First-principles data

L21 GdPd₂In / GGA-PBEsol / V/N 19.0 Å3/atom [experiment: volume 19.27 Å³/atom (diffraction)]
tetragonal MgEr₂ (space group I4/mmm) / r²SCAN (remark: doubtful) / V/N 28.8 Å3/atom
hexagonal CoWP₂ (space group P6₃/mmc) / DFT-LDA / V/N 12.7 Å3/atom
tetragonal Pt₄Pd₄Zn (space group I4/mmm) / PET-OMAD-S (machine-learned potential) / V/N 14.6 Å3/atom
tetragonal ZrAgSn₂ (space group P4/mmm) / HSE / V/N 21.4 Å3/atom
Co5Ag3 (space group Cmmm) / PET-OMat-S (machine-learned potential) / V/N 13.5 Å3/atom
CrRu3 (space group Imm2) / r²SCAN / V/N 13.0 Å3/atom
monoclinic ordered ZnTe₀.₆Se₀.₄ (space group C2) / PET-MAD-S 1.6 (machine-learned potential) / V/N 26.1 Å3/atom
monoclinic ordered YAgSe₀.₅S₀.₅Te (space group Cm) / MACE-MPA-0 (machine-learned potential) / V/N 27.0 Å3/atom
monoclinic PdPtAg₂O₄ (space group P2/m) / r²SCAN / V/N 13.4 Å3/atom
monoclinic ordered Zr₀.₅Ti₀.₅MoC₂ (space group C2/m) / SevenNet-l3i5 (machine-learned potential) / V/N 11.0 Å3/atom
tetragonal SrNiGe₃ (space group I4mm) / r2SCAN+rVV10 / V/N 18.8 Å3/atom
rhombohedral Mg₂YCu₂Ge₂ (space group R-3m) / GGA-PBEsol / V/N 17.5 Å3/atom
tetragonal V₅MoFe₄ (space group P4/mmm) / MACE-MPA-0 (machine-learned potential) / V/N 12.6 Å3/atom
Ti2RhNiSb2 (space group R3m) / PET-OMat-S (machine-learned potential) / V/N 18.5 Å3/atom
tetragonal SiS2 (space group I-42d) / HSE / V/N 22.5 Å3/atom [experiment: volume 21.34 Å³/atom (diffraction)]